MACE-MPA-0 (machine-learned potential) gives Ca4Mg4Sn3Ge in I4mm a transverse speed of sound in a polycrystal of 2.643 km/s and an elastic Debye temperature of 293.1 K.
r2SCAN+D3(BJ) predicts that Zn2SnGePAs3 in P1 has a volume of 23 Å³ per atom.
DFT (r2SCAN) gives B2 CoFe ((110) plane strained biaxially by +2.4%) a lowest optical phonon at the zone centre (negative if imaginary) of 249.0 cm⁻¹.
hybrid DFT (HSE06) predicts that Ta2NbCo6Ga3 in Immm has a volume of 13 Å³ per atom.
MACE-MPA-0 (machine-learned potential) predicts that CoAu3 in P4/mmm (remark: not the ground state) has a shear modulus (Hill average) of 31.85 GPa, a Young's modulus (Hill average) of 89.02 GPa, an elastic constant C11 of 186.3 GPa, an elastic constant C12 of 113.2 GPa, an elastic constant C13 of 133.6 GPa and an elastic constant C33 of 166.4 GPa.
r2SCAN+D3(BJ) gives SnZnSe2 in R3m a volume of 27 Å³ per atom.
BEEF-vdW predicts that RbKAuSb in P21/m has a lowest optical phonon at the zone centre (negative if imaginary) of 31.75 cm⁻¹.
mTASK predicts that Sr2PdSe in R-3m (using the Ba2PdSe cell parameters) has a calculated smallest direct gap of 1.669 eV.
MACE-MPA-0 (machine-learned potential) gives MnP-type NiSi in Pnma a volume of 12 Å³ per atom. Experiment gives NiSi (Pnma) a volume of 12.09 Å³/atom (diffraction).
EAM (force field) gives 4H-Ag (under biaxial strain of +2% in the (0001) plane, other dimensions fixed) (remark: without LO-TO splitting) a highest zone-center phonon of 159 cm⁻¹.
vdW-DF2 predicts that Sn2ZrSe6 in R-3 (remark: without LO-TO splitting) has a highest zone-center phonon of 199 cm⁻¹.
r2SCAN+SOC gives Si2GeSn in P3m1 a density of states within about 0.2 eV of the Fermi level of 0.015 states/eV per atom.
DFT (PBEsol) gives Rb4AuI3 in Cmmm (P = 6 GPa) a lowest optical phonon at the zone centre (negative if imaginary) of -33.62 cm⁻¹, a mean electronic relative permittivity of 3.863 and a long-wavelength refractive index (mean over directions) of 1.965.
r2SCAN+rVV10 predicts that PbAl4Sb4S in R3m has an electron effective mass of 0.49 electron masses.
DFT (r2SCAN) predicts that MgZnGeS4 in I-4 (remark: without LO-TO splitting) has a highest zone-center phonon of 388 cm⁻¹.
r2SCAN+SOC gives NbVW2 in Fm-3m a calculated band gap of 0.0 eV.
PBEsol+U+SOC gives BaSr2ZnSi2O8 in P-3m1 a calculated band gap of 4.4 eV.
DFT (r2SCAN) predicts that Rb3LuBr5Cl in P1 has a mean electronic relative permittivity of 2.592 and a long-wavelength refractive index (mean over directions) of 1.610.
DFT (r2SCAN) gives PdNiSi in P42/mmc a phonon-limited resistivity at 300 K of 7 μΩ cm.
PET-OMat-S (machine-learned potential) predicts that Hf2AlC in R-3m has a formation energy of -0.7 eV per atom.
r2SCAN+rVV10 gives SrAgGe3 in I4mm a formation energy of -0.3 eV per atom.
DFT (r2SCAN) gives NiB4 in R-3m ((0001) plane strained biaxially by +1%) a strain normal to the (0001) plane of -0.581 %.
vdW-DF3-opt1 predicts that CdMgS2 in Pmn21 has a volume of 24 Å³ per atom.
v2-sregTM gives cristobalite-type PNO in I212121 ((010) plane strained biaxially by -2%) a calculated smallest direct gap of 5.796 eV.